Task: estimate the DFT-r2SCAN result for Na2O3S(0001) surface in P-3 (remark: on (0001), next to Na and O).
Answer: barrier to splitting adsorbed H2 in r2SCAN 1.94 eV, barrier to splitting gaseous H2 in r2SCAN 1.874 eV and transition-state energy for splitting H2 in r2SCAN 1.87 eV

Task: estimate the r2SCAN+rVV10 result for YIn2S4 in R-3m.
Answer: bulk modulus 32 GPa

Task: estimate the DFT-r2SCAN result for L12 Co3Pt(221) surface.
Answer: work function 4.76 eV

Q: What does DFT-r2SCAN give for B2Ta2Ti(100) surface in P4/mbm?
A: The work function is 4.01 eV.

Task: estimate the DFT-r2SCAN result for FePb2(001) surface in I4/mcm.
Answer: work function 3.87 eV

Q: What does DFT-r2SCAN give for Y15Bi16MoO48 in R3?
A: The volume is 15.7 Å³/atom.

Task: estimate the DFT-r2SCAN result for the (20-1) surface of Zn16SnSi16Sb31 in C2.
Answer: surface energy 0.69 J/m2

Task: estimate the the study of doping limits (r2SCAN+rVV10, against HSE06's band edges) result for ordered Hg0.4Cd0.4Zn0.2Te in I-4m2.
Answer: n-type doping limit below the conduction-band bottom -0.10 eV, p-type doping limit above the valence-band top -0.35 eV and lower doping limit -0.35 eV

Q: What does DFT-r2SCAN give for ordered V5Ge1.5Si1.5 in Fmm2?
A: The density is 6.35 g/cm³, the cohesive energy is 5.06 eV/atom and the states at Fermi level is 0.48 per eV per atom.

Q: What does DFT-r2SCAN give for neutral Va_Cu in Be2CuGaTe4 in I-4 (Cu-rich)?
A: The formation energy is 0.54 eV.

In experiments on Mg2Pt (I4/mcm), the formation enthalpy is -195.6 kJ/mol (powder, 298 K, solution calorimetry in tin).
Task: estimate the DFT-r2SCAN result for Mg2Pt in Fd-3m.
Answer: formation energy -0.73 eV/atom

Q: What does RPBE give for the (110) surface of Nb3Zn3N in Fd-3m (slab: large)?
A: The adsorption energy of H by RPBE is -1.093 eV.

Task: estimate the PET-MAD, on structures that it relaxed and DFT didn't result for Hf2N3Ti(001) surface in I4/mmm (remark: on (001), with the saddle 0.01 eV below the gas).
Answer: barrier to splitting gaseous H2O by a learned potential, which relaxed the structures 0.00 eV

Task: estimate the DD-RSH-CAM with spin-orbit coupling result for SrSi7As10 in P1.
Answer: theoretical band gap 1.22 eV

Q: What does RPBE give for Ni3Se8(10-11) surface in R-3 (slab: large)?
A: The adsorption energy of OH by RPBE is 1.01 eV, the adsorption energy of OOH by RPBE is 4.29 eV and the adsorption energy of OH less that of OOH by RPBE is -3.276 eV.

Q: What does DFT-r2SCAN give for BaTi2O5 in Cmce?
A: The magnetic moment is 0.00 μB/atom.